First-principles data

| crystal | symmetry | case | lab value | functional | calculated E_g [eV] |
|---|---|---|---|---|---|
| Ga3AlN4 | Pm | Pm order with 33% unlike pairs | Ga3AlN4 (alloy, P63mc): band gap 3.95 eV (film, 106 nm, 300 K, spectroscopic ellipsometry) | r2SCAN | 3.0 |